Calculated properties

We ran hybrid DFT (HSE06) on Y₃GaO₆ (Cmc2₁) and found that its average volume per atom is 13.2 Å³ per atom. We ran DFT (r2SCAN) on Sc2S (R-3m) and found that its average volume per atom is 20.6 Å³ per atom. When Pd3Au2 (C2/m) is calculated with DFT (r2SCAN), the average volume per atom is 16.0 Å³ per atom. When Ca₄CuGa₃ (Amm2) is calculated with r2SCAN+rVV10, the average volume per atom is 25.0 Å³ per atom. When Nb₂VSe₄ (C2/m) is calculated with r2SCAN+rVV10, the average volume per atom is 19.6 Å³ per atom. We ran r2SCAN+rVV10 on InGeO₃ (P3̄1m) and found that its average volume per atom is 14.5 Å³ per atom. When Ni2NbBO6 (Pnma) is measured, the volume is 9.73 Å³/atom (diffraction). We ran r2SCAN+U on Ni₂NbBO₆ (Pnma) and found that its average volume per atom is 9.8 Å³ per atom. When ordered Sn₀.₂₅Ge₀.₂₅Si₀.₅ (I4̄2d) is calculated with r2SCAN+rVV10, the average volume per atom is 23.9 Å³ per atom. When W₂NCl₉ (P2₁/c) is calculated with r2SCAN+rVV10, the average volume per atom is 24.6 Å³ per atom. We ran HSEsol on Sc₃MoN₄ (I4̄3m) and found that its average volume per atom is 10.6 Å³ per atom. We ran DFT (r2SCAN) on HfMnNi₆ (P6₃/mmc) and found that its average volume per atom is 12.0 Å³ per atom. When SnSe₃ (P2₁/m) is calculated with rev-vdW-DF2, the average volume per atom is 27.7 Å³ per atom. When Ba₃SrRu₂O₉ (C2/c) is calculated with r2SCAN+rVV10, the average volume per atom is 15.3 Å³ per atom. Measurements on Co2SiO4 (Imma) find a volume of 9.87 Å³/atom (diffraction). When beta-Co₂SiO₄ is calculated with r2SCAN+U, the average volume per atom is 9.9 Å³ per atom. We ran DFT (r2SCAN) on Ag6ZnSn (Pmm2) and found that its average volume per atom is 17.6 Å³ per atom. We ran r2SCAN+U on Sr₇Cu₁₆FeO₂₄ (Cm) and found that its average volume per atom is 13.1 Å³ per atom. We ran r2SCAN+rVV10 on Cu2Hg3S4 (Pbcn) and found that its average volume per atom is 21.8 Å³ per atom. When GeMoO₄ (I4₁md) is calculated with r2SCAN+U, the average volume per atom is 10.4 Å³ per atom. We ran DFT (r2SCAN) on CaSb₄Te₇ (P3̄m1) and found that its average volume per atom is 34.1 Å³ per atom. When Sc₄Bi₃Se (Cmmm) is calculated with DFT (r2SCAN), the average volume per atom is 25.4 Å³ per atom. When BiRuO₅ (P1) is calculated with DFT (r2SCAN), the average volume per atom is 16.8 Å³ per atom. Experiment gives NaSn(HPO4)F (Pnma) a volume of 13.12 Å³/atom (diffraction). When NaSn(HPO4)F (Pnma) is calculated with r2SCAN+rVV10, the average volume per atom is 12.7 Å³ per atom. When Zr₂InC MAX phase (P6₃/mmc) is calculated with r2SCAN+rVV10, the average volume per atom is 18.2 Å³ per atom. Measurements on Ba2YBiO6 (Fm-3m) find a volume of 15.73 Å³/atom (diffraction). We ran DFT (r2SCAN) on cubic double perovskite Ba₂YBiO₆ and found that its average volume per atom is 15.9 Å³ per atom. When LuCu₂O₄ (I4₁/a) is calculated with hybrid DFT (HSE06), the average volume per atom is 10.6 Å³ per atom. When YIn₃₁Se₃₂S₁₆ (Cm) is calculated with HSEsol, the average volume per atom is 33.1 Å³ per atom. We ran r2SCAN+rVV10 on CeNdS2 (R-3m) and found that its average volume per atom is 23.8 Å³ per atom. We ran DFT (r2SCAN) on AgAuSe₄ (P2₁/m) and found that its average volume per atom is 24.3 Å³ per atom. When CuAsTe (Pnma) is calculated with r2SCANh, the average volume per atom is 24.6 Å³ per atom. We ran DFT (r2SCAN) on Cu₂ZnO₄ (I4₁/amd) and found that its average volume per atom is 10.9 Å³ per atom. Measurements on RhSb3 (Im-3) find a volume of 24.59 Å³/atom (diffraction). We ran OFR2 on skutterudite RhSb₃ and found that its average volume per atom is 24.8 Å³ per atom. When Li₂Zn₂Mo₃O₁₂ (P1̄) is calculated with r2SCAN+U, the average volume per atom is 13.5 Å³ per atom.